AlGa4NSb4 [No. 160]
functional: SevenNet-0 (machine-learned potential)
enthalpy of formation: 0.03 eV atom⁻¹

zinc monoselenide [No. 59]
functional: DFT-PBEsol
remark: without LO-TO splitting
highest phonon wavenumber at q = 0 (without LO–TO splitting): 245 cm⁻¹
measured: ZnSe (zinc blende, F-43m): highest zone-centre phonon = 205 cm⁻¹ (powder, 300 K, Raman scattering)

chalcopyrite CGSe [No. 122], at 4 GPa
functional: DFT-PBEsol
average volume per atom: 20.4 Å³ per atom
measured: CuGaSe2 (I-42d) at ambient pressure: volume = 21.76 Å³/atom (293 K, diffraction)

Sr3VPO8 [R3m]
functional: DFT-HSE06
remark: without LO-TO splitting
highest phonon wavenumber at q = 0 (without LO–TO splitting): 1055 cm⁻¹

HfVI6 [C2/m], +0.75% biaxial strain in the (0001) plane
functional: r2SCAN+D3(BJ)
frequency of the highest optical mode at Γ in the computed cell: 210.9 cm⁻¹
highest spin moment of any atom: 2.636 Bohr magnetons
energy difference ΔE with respect to the unstrained lattice: 0.312 meV atom⁻¹
mean in-plane normal stress in the tension-positive convention: 0.172 GPa

Pb2Sn2SeTe3 [R3m], -1% biaxial strain in the (0001) plane
functional: DFT-HSE06
lattice parameter a: 4.438 Å
unit-cell parameter c: 44.87 Å
D_calc: 7.249 g cm⁻³
average distance from each atom to its closest neighbor: 3.081 Å
distance from selenium to the closest atom in its first coordination shell: 2.952 Å
longest Se bond length in the first coordination shell: 3.219 Å

AsHSi [No. 160], on the lattice of SiPH
functional: DFT (LDA)
calculated minimum direct energy gap: 2.363 eV

In2GeS [I-42d]
functional: DFT (LDA)
average volume per atom: 26.7 Å³ per atom

Ge2O3S [No. 8]
functional: BEEF-vdW
GeS2–GeO2 mixing energy (P63mc endmembers as reference): 102.2 meV atom⁻¹

Cl3H4NPb [No. 146]
functional: MS0
CBM effective mass: 0.54 m_e

RbCdP [P4/nmm]
functional: DFT-r2SCAN
D_calc: 4.573 g cm⁻³
average distance from each atom to its closest neighbor: 2.980 Å
lattice parameter a: 4.531 Å
unit-cell parameter c: 8.096 Å
average distance from the Rb site to its 13 nearest neighbors: 3.701 Å

Al3Ga2N5 [No. 160], -3.6% biaxial strain in the (0001) plane, other dimensions held
functional: DFT-PBEsol
calculated minimum direct energy gap: 3.150 eV
measured: Al0.6Ga0.4N (alloy, wurtzite, P63mc): band gap = 4.72 eV (film, 295 K, optical transmission)

AlIn2Y3 [No. 123]
functional: DFT-HSE06
calculated energy band gap: 0.00 eV

CaCdO4V [No. 8]
functional: DFT-PBEsol
highest spin moment of any atom: 0.819 Bohr magnetons

PtSiTi [No. 216]
functional: DFT-PBEsol
remark: without LO-TO splitting
highest phonon wavenumber at q = 0 (without LO–TO splitting): 295 cm⁻¹

Al2FeRh3 [No. 123]
functional: DFT-HSE06
calculated energy band gap: 0.00 eV

Mg2N2Ni [No. 12]
functional: DFT (LDA)
electronic DOS in a window of about ±0.2 eV centered on the Fermi energy: 0.212 states/eV per atom

CaCu4Rh [No. 216]
functional: vdW-DF3-opt2
calculated energy band gap: 0.00 eV

O2P2Te [No. 139]
functional: rMS-RPBEl
electronic DOS in a window of about ±0.2 eV centered on the Fermi energy: 0.241 states/eV per atom

Fr2I6Mn [No. 225]
functional: DFT-HSE06
remark: doubtful
harmonic average of the effective mass of holes over crystal directions: 1.026 m_e

TiTaNbAl9 [Fmm2]
functional: GAM
average volume per atom: 15.4 Å³ per atom

H3SBr [R3m], +1.5% uniaxial strain along [1-100]
functional: BEEF-vdW
remark: doubtful: it relaxed to a cell whose proportions differ from the given one's by over 8%
average volume per atom: 18.0 Å³ per atom

theta-aluminium oxide
functional: DFT-r2SCAN
average volume per atom: 9.4 Å³ per atom
measured: volume = 9.37 Å³/atom (diffraction)

Hf2Nb5S12V [No. 1]
functional: DFT-HSE06
D_calc: 4.997 g cm⁻³
average distance from each atom to its closest neighbor: 2.414 Å
lattice parameter a: 7.743 Å
length of lattice vector b: 7.775 Å
unit-cell parameter c: 7.797 Å
mean interatomic distance between niobium and its 9 nearest neighbouring atoms: 2.722 Å